As measured, FeGe (P213) has a volume of 12.89 Å³/atom (diffraction). According to LAK, kagome iron monogermanide has a volume of 15.9 Å³ per atom.
At the revTPSS level, CaTaO2N in Pmc21 shows a volume of 12.3 Å³ per atom.
When BiVO4 (Pbcn) is measured, the volume is 13.51 Å³/atom (diffraction). At the revPBE+D3 level, tetragonal scheelite bismuth vanadium tetraoxide shows a volume of 12.8 Å³ per atom.
In the lab, TiPt (Pm-3m) shows a volume of 16.26 Å³/atom (diffraction). According to MACE-MPA-0 (a learned potential that was trained on PBE), at its own relaxed structure and not DFT's, B19 TiPt in Pmma, orthorhombic has a volume of 15.6 Å³ per atom.